Simulation summary

formula	space group	case	theory	remark	result	experiment
MoTiSnS6	P3m1	-	LAK	-	average DOS within approximately ±0.2 eV of the Fermi level 0.211 states/eV per atom	-
Al₂NbO₈V	Pmma, orthorhombic	+2.4% biaxial strain in the (001) plane	GGA-PBEsol	-	hole effective mass m_h* harmonically averaged over directions 1.498 m_e	-
AlGa₄P₃Sb₂	Imm2, orthorhombic	-	HSE06 hybrid DFT	-	calculated energy gap 1.19 eV	-
AsSn₂Ta₆	P-62m, hexagonal	-	r²SCAN+SOC	-	average DOS within approximately ±0.2 eV of the Fermi level 0.647 states/eV per atom	-
O₆SrTeZr	P312, trigonal	at 9 GPa	HSE06 hybrid DFT	-	lattice parameter along the a axis 5.337 Å; c lattice constant 4.965 Å; ρ 5.456 g/cm^3; average nearest-neighbor distance 1.984 Å; shortest O nearest-neighbour distance 1.903 Å; distance from oxygen to the furthest atom in its first coordination sphere 2.076 Å	-
CaRuPb2O6	R3	R3 order with 43% unlike pairs	HSE06 hybrid DFT	-	magnetization M 0.20 μ_B/atom	-
GeZr₃	Pm-3n, cubic	on the lattice of Nb3Ge	GGA-PBEsol	-	Voigt-Reuss-Hill Poisson ratio ν_VRH 0.356; v_L (polycrystal) 6.043 km s⁻¹; aggregate shear-wave velocity V_S 2.854 km s⁻¹; Debye temperature from elastic constants 374.9 K	-
BaO₈TiV₂	P-3m1, trigonal	-	TASK	doubtful	hole effective mass m_h* harmonically averaged over directions 2.237 m_e	-
CoSiTa	P4/nmm, tetragonal	-	TASK	-	average DOS within approximately ±0.4 eV of the Fermi level 0.496 states/eV per atom	-
MgCd3TeSe3	R3m	-	TASK	-	calculated smallest valence-to-conduction band gap at the same k-point 2.382 eV	-
As₂Mg₂Zn	Ibam, orthorhombic	on the lattice of Mg2ZnSb2	HSE06 hybrid DFT	doubtful	calculated energy gap 0.25 eV	-
N	C2/c, monoclinic	at 6 GPa	HSE06+D3	-	calculated energy gap 8.70 eV	N2 (Pa-3): optical gap = 8.5 eV (film, 6 K, VUV absorption)
Au₃BiSe₄	I-42m, tetragonal	-	r2SCAN meta-GGA	-	average DOS within approximately ±0.2 eV of the Fermi level 0.606 states/eV per atom	-
Cd₃MgTe₆Zn₂	Cm, monoclinic	-	GGA-PBEsol	-	average volume per atom 32.0 Å3/atom	-
COSe	R3m, rhombohedral	+4.5% biaxial strain in the (10-10) plane	r²SCAN+D3(BJ)	-	average volume per atom 24.7 Å3/atom	-
CuF₈Sr₂	C2/m, monoclinic	-	GGA-PBEsol	-	average volume per atom 14.7 Å3/atom	-
Ba₃O₆V₂	I4/mmm, tetragonal	-	PBEsol+DMFT	-	largest screened d-shell local moment in the paramagnetic phase 1.814 μB; maximum equal-time d-shell moment 2.119 μB	-
Hf2Ge	I4/mcm	+1.5% uniaxial strain along [001]	HSE12s+SOC	doubtful	average DOS within approximately ±0.2 eV of the Fermi level 0.368 states/eV per atom	-
CuMo₂Ti	P4mm, tetragonal	-	r2SCAN meta-GGA	-	average volume per atom 14.8 Å3/atom	-
MgCd2Te3	C222	C222 order with 27% unlike pairs	HSE06 hybrid DFT	doubtful: it includes the strain energy of another functional's geometry	energy relative to the C2 ordering 0.037 meV per atom	-
Hg2Zn6SeSTe6	Cm	-	HSE06 hybrid DFT	-	calculated smallest valence-to-conduction band gap at the same k-point 1.016 eV	-
GaInS₃	P6₁, hexagonal	+2% biaxial strain in the (0001) plane, other dimensions held	r2SCAN meta-GGA	-	hole effective mass m_h* harmonically averaged over directions 2.048 m_e; elastic strain energy 3.509 meV per atom; mean in-plane normal stress in the tension-positive convention 1.260 GPa	-
Hf3Ta2N5	C2/m	-	r2SCAN meta-GGA	-	shortest Ta nearest-neighbour distance 2.212 Å; distance from tantalum to the furthest atom in its first coordination sphere 2.352 Å	-
Au₄CaIn₂	I4/mmm, tetragonal	-3% biaxial strain in the (100) plane, other dimensions held	HSE06 hybrid DFT	-	average DOS within approximately ±0.2 eV of the Fermi level 0.256 states/eV per atom	-